rev-vdW-DF2 predicts that monoclinic ZrTa2SnS8 (space group P2) has a formation energy of -1.11 eV atom⁻¹.
WC gives a nanosheet of ordered Hf0.5Ti0.5SeTe a DOS near E_F (about ±0.2 eV) of 0.307 states/eV per atom.
HSE06 predicts that monoclinic ordered Hf0.5Zr0.25Ti0.25O2 (space group P2/m) (uniaxial strain ∥ [001]: +0.5%) has a calculated direct band gap of 3.977 eV.
HSE06 predicts that hexagonal GaBP2 (space group P-6m2) has a calculated direct band gap of 0.849 eV.
PBEsol predicts that rhombohedral Cd2HfGeO6 (space group R3) has a hole effective mass m_h* harmonically averaged over directions of 2.203 m0.
PBE0@PBE gives hexagonal MoSSe (space group P6_3mc) a calculated direct band gap of 2.782 eV.
PBE predicts that trigonal EuGeN2 (space group P3m1) has an average volume per atom of 16.2 A^3/atom.
SevenNet-l3i5 (machine-learned potential) predicts that ellisite (Tl3AsS3) has a formation energy of -0.32 eV atom⁻¹.
RPBE predicts that trigonal MgSiN2 (space group P3m1) ((0001) in-plane biaxial strain of +1.5%) (remark: doubtful) has a static relative permittivity of 10.4. When unstrained MgSiN2 (Pna21) is measured, the static permittivity is 9.5 (powder).
vdW-DF-cx gives orthorhombic Ni3Au3Sn2 (space group Amm2) an average volume per atom of 15.8 A^3/atom.
RPBE predicts that rhombohedral Nb2CSi (space group R-3m) (at a pressure of 10 GPa) has a DOS near E_F (about ±0.2 eV) of 0.655 states/eV per atom and a Fermi velocity averaged over the Fermi surface of 4.739 10⁵ m/s.
r2SCAN+SOC predicts that simple cubic Sn has a Fermi velocity averaged over the Fermi surface of 13.91 10⁵ m/s.